Within r2SCAN+D3(BJ), LiCdAuSn (#216) is found to have a near-Fermi-level density of states (DOS, window half-width ≈ 0.2 eV) of 0.216 states/eV per atom.
NiCO3 (#167) (+2% uniaxial strain along [11-20], other dimensions held) was studied in r²SCAN (remark: doubtful), where its me* equals 5.09 m_e.
Sc2AgCuCl8 (#81) (+3% biaxial strain in the (110) plane) was studied in PBEsol, where its unit-cell parameter c equals 10.91 Å, its density equals 2.655 g/cm^3, its average nearest-neighbor distance ⟨dNN⟩ equals 2.333 Å, its minimum first-shell coordination distance d_min of Sc equals 2.341 Å, its maximum first-shell bond length around scandium equals 2.353 Å and its out-of-plane strain normal to (110) equals -2.831 %.
SnSb (Pmna) (-3% biaxial strain in the (001) plane) was studied in PBE (remark: doubtful: the k-mesh, or the interpolation on it, may be too coarse), where its near-Fermi-level density of states (DOS, window half-width ≈ 0.2 eV) equals 0.505 states/eV per atom.
Within PBE, CaMnBiBr (#25) (remark: not the ground state) is found to have a magnetic moment of 1.23 μB per atom.
Hf2Si2SeS (#99) (+0.5% uniaxial strain along [001]) was studied in MACE-MPA-0 (machine-learned potential) (remark: without LO-TO splitting), where its highest optical phonon frequency at Γ equals 292 cm^-1.
Within PBE, LuYSc2O6 (P4/mmm) is found to have a calculated Eg of 2.53 eV.
Within PET-MAD-S 1.6+D3(BJ) (machine-learned potential), columbite TiO2 (+0.5% biaxial strain in the (010) plane) is found to have an average volume per atom of 10.2 Å^3/atom. As measured, unstrained TiO2 (P42/mnm) has a volume of 10.39 Å³/atom (diffraction).
ordered Cu3Sn0.5Ge0.5 (#25) was studied in PET-OMAD-S (machine-learned potential), where its average volume per atom equals 13.0 Å^3/atom.
Within PBEsol, ordered Sn0.25Ge0.75 (#156) (+1.2% uniaxial strain along [0001]) is found to have a ⟨ε⊥⟩ of -0.195 %.
SbVO4 (#65) was studied in HSE03, where its magnetic moment equals 0.33 μB per atom.
InAlO3 (#155) (-1.2% biaxial strain in the (10-10) plane) was studied in PBE, where its energy difference ΔE with respect to the unstrained lattice equals 3.262 meV/atom and its average in-plane stress (σxx + σyy)/2 (tensile > 0) equals -3.830 GPa.